Simulation summary

We ran r2SCAN+rVV10 on BaH2S2 in Cmc21 and found that its density is 3.04 g/cm³, its formation energy ΔEcp relative to the most competing phases is 51 meV per atom and its E_coh per atom is 3.67 eV atom⁻¹.
When Cu1 Ge1 Mg1 in F-43m is calculated with r2SCAN, the cell volume per atom is 16.9 A^3/atom.
We ran r2SCAN on orthorhombic PdS2 and found that its cell volume per atom is 20.1 A^3/atom. Experimentally, it has a volume of 18.99 Å³/atom (diffraction).
We ran HSE06 on K1 La1 Te2 in R-3m and found that its calculated VBM–CBM gap is 2.20 eV.
We ran optB86b-vdW on Be1 Li4 N2 in Immm and found that its magnetic moment is 0.00 μB/atom.
When CaCu2S2 in P-3m1 is calculated with r2SCAN, at 300 K with vibrations, the phonon-corrected volume V at 300 K from the r2SCAN meta-GGA is 17.45 A^3/atom.
We ran r2SCAN on Th2SnTe in R-3m and found that its calculated VBM–CBM gap is 0.00 eV.
We ran r2SCAN on Ge1 Li1 Sb1 in F-43m and found that its solar absorptance of a flat surface is 9 %, its −ε′/ε″ (300 nm) is 5.23, its R(300 nm) is 87 % and its luminous transmittance in daylight (10 nm film) is 21 %.